Computed values

DFT-r2SCAN gives La2(HPO3)3·2H2O (P-1, no. 2) a volume of 11.6 Å³/atom.
r²SCAN+rVV10 gives VSe4I (C2/c, no. 15) a volume of 27.6 Å³/atom.
r²SCAN+rVV10 gives C7H9Cl3GaN (P-1, no. 2) a volume of 12.4 Å³/atom. Experiment gives C7H9Cl3GaN (P-1) a volume of 13.16 Å³/atom (143 K, diffraction).
r²SCAN+rVV10 gives K5BaZrAs4 (Cc, no. 9) a volume of 35.3 Å³/atom.
r²SCAN+rVV10 predicts that Tl3PbPu2S6 (C2/m, no. 12) has a volume of 26.9 Å³/atom.
DFT-r2SCAN predicts that Y3Cu3Ga8 (C2/m) has a volume of 17.5 Å³/atom.
DFT-r2SCAN predicts that LaY3Ag2 (P4/mmm, no. 123) has a volume of 27.8 Å³/atom.
DFT-r2SCAN predicts that TaRhCu (Imm2) has a volume of 14.3 Å³/atom.
DFT-r2SCAN gives La2IrIn8 (P4/mmm, no. 123) a volume of 25.2 Å³/atom. Measurements on La2IrIn8 (P4/mmm) find a volume of 24.79 Å³/atom (293 K, diffraction).
DFT-r2SCAN predicts that Y5CuSe4 (C2/m) has a volume of 24.0 Å³/atom.
DFT-r2SCAN predicts that CrRuIr2 (Pmm2) has a volume of 13.6 Å³/atom.
DFT-r2SCAN gives KEu(SO4)F (P-1) a volume of 15.2 Å³/atom.
r²SCAN+U predicts that CeMnIrO6 (P-31c, no. 163) has a volume of 12.2 Å³/atom.
r²SCAN+U predicts that Tl2InVF6 (P-1) has a volume of 17.9 Å³/atom.
DFT-r2SCAN gives Ni3CrSe2S2 (Cmm2, no. 35) a volume of 18.4 Å³/atom.
DFT-r2SCAN gives Y3GeS2 (Immm) a volume of 22.7 Å³/atom.
DFT-r2SCAN gives AgV2S4 (C2/m) a volume of 18.2 Å³/atom.
r²SCAN+rVV10 gives BaBi3 (Cmcm, no. 63) a volume of 36.0 Å³/atom.
r²SCAN+rVV10 gives C7H6BNO3 (P2_1/c, no. 14) a volume of 9.3 Å³/atom.
DFT-r2SCAN gives α-Sr a volume of 57.2 Å³/atom. Measurements on it find a volume of 56.32 Å³/atom (diffraction).
DFT-r2SCAN gives Fe2Pt5 (C2/c) a volume of 14.7 Å³/atom.
DFT-r2SCAN gives MgMn2Pd3 (P2/m, no. 10) a volume of 15.1 Å³/atom.
DFT-r2SCAN gives Na2CdSi2O6 (Pmn2_1, no. 31) a volume of 12.3 Å³/atom.
DFT-r2SCAN gives PbHfSi2O7 (C2, no. 5) a volume of 12.9 Å³/atom.